CaLaPS (space group R3m) by r²SCAN+rVV10 shifted to the HSE06 gap => computed onset above band gap 0.38 eV, onset of direct absorption at 10 per μm 2.10 eV, direct absorption at 589 nm 10 per μm, efficiency of an ideal solar cell 0.5 μm thick by direct absorption 19.5 %
Ti7VN8 (space group Fm-3m) by HSE => computed band gap 0.00 eV
BaAu2Zn9 (space group I41/amd) by r²SCAN => mean Bader charge (Ba) 1.19 e, mean Bader charge (Au) -1.06 e, mean Bader charge (Zn) 0.10 e
Co2NiSi (space group I-4m2) by r²SCAN => colour CIELAB (L*) 83, colour CIELAB (a*) -2, colour CIELAB (b*) 3, colour CIELAB (C*) 4
Li2CuAl2 (space group R-3m) by r²SCAN => permittivity at 633 nm (ε1) 15, permittivity at 633 nm (ε2) 20
FrMnCl3 (space group P63/mmc) by r²SCAN+U+rVV10 => field gradient Vzz (Cl) -5.61 ×10²¹ V/m², field gradient's asymmetry (Cl) 0.46, quadrupole coupling size (Cl) 11.1 MHz, highest NQR line (Cl) 5.73 MHz
WPd4Ag (space group Pmmm) by r²SCAN => nearest neighbours (Pd–Pd) 2.65 Å, nearest neighbours (W–Pd) 2.66 Å, nearest neighbours (Ag–Ag) 2.77 Å
Cd3In2F8 (space group C2/m) by r²SCAN+rVV10 shifted to the HSE06 gap => refractive index at 589 nm (at 41° from c) 1.86, refractive index at 589 nm (at 21° from a) 1.88, refractive index at 589 nm (along b) 1.89
SrAg4Bi (space group F-43m) by r²SCAN => colour CIELAB (L*) 81, colour CIELAB (a*) -3, colour CIELAB (b*) 2, colour CIELAB (C*) 4
C12H10Br3N2Sb (space group P-1) by r²SCAN+rVV10 => elastic constant (C11) 61.0 GPa, elastic constant (C12) 35.9 GPa, elastic constant (C13) 4.8 GPa, elastic constant (C22) 33.0 GPa, elastic constant (C23) 7.6 GPa, elastic constant (C33) 15.4 GPa
Sr2GaMoO6 (space group P21/c) by r²SCAN+U => magnetic moment 0.10 μB per atom
CaLaCuGe3 (space group Fmmm) by r²SCAN (remark: metallic, and in good metals electrons carry most of the heat) => bulk over shear modulus 1.51, longitudinal sound speed 4.89 km/s, transverse sound speed 2.90 km/s, mean sound speed 3.21 km/s, Debye temperature 341 K, minimum lattice thermal conductivity 0.76 W/(m K)
LaIrCuGa2 (space group P4/nmm) by r²SCAN => interband ε2 (0.5 eV) 79, interband ε2 (0.75 eV) 39, interband ε2 (1 eV) 32, interband ε2 (1.25 eV) 25, interband ε2 (1.5 eV) 24, interband ε2 (2 eV) 18
K3Sb2(NO3)2F7 (space group C2/m) by r²SCAN => volume 15.0 Å³ per atom; vs measured: volume = 15.31 Å³/atom (diffraction)
Nb5Ru6Sn (space group Immm) by r²SCAN => field gradient Vzz (Sn) -4.69 ×10²¹ V/m², field gradient's asymmetry (Sn) 0.25
Mn3CoAsP3 (space group Pm) by r²SCAN => electrons per atom (filled shells, As 4p) 3.6, band centre from the Fermi level (filled shells, As 4p) -4.56 eV, electrons per atom (filled shells, P 3p) 3.7, band centre from the Fermi level (filled shells, P 3p) -4.76 eV
NiPt3 (space group I4/mmm) by r²SCAN => states at the Fermi level per eV per atom of its element (Ni 3d) 1.68, states at the Fermi level per eV per atom of its element (Pt 5d) 0.99
Ag2InF5 (space group Pnma) by r²SCAN => hole mass (along b) 3.2 m_e, hole mass (along a) 29 m_e
GaCrTaO6 (space group P42nm) by HSE => computed least direct gap 1.82 eV, computed band gap with spin-orbit coupling 1.82 eV
NaEuCoH6 (space group F-43m) by r²SCAN => electrons per atom (filled shells, Eu 5d) 1.5, band centre from the Fermi level (filled shells, Eu 5d) -4.71 eV, electrons per atom (filled shells, Eu 4f) 6.8, band centre from the Fermi level (filled shells, Eu 4f) -0.12 eV, electrons per atom (filled shells, Co 3d) 7.9, band centre from the Fermi level (filled shells, Co 3d) -2.96 eV
Ba3Y2MoO9 (space group P-3m1) by HSE => computed least direct gap 3.24 eV, computed band gap with spin-orbit coupling 3.15 eV
TaNbMn4 (space group F-43m) by r²SCAN => volume 14.0 Å³ per atom
Pd12Cu3Ga (space group P4/mmm) by r²SCAN => computed band gap 0.00 eV
Ta2Ru5SnB2 (space group P4/mbm) by r²SCAN => mean Bader charge (Ta) 1.45 e, mean Bader charge (Ru) -0.60 e, mean Bader charge (Sn) 0.56 e, mean Bader charge (B) -0.24 e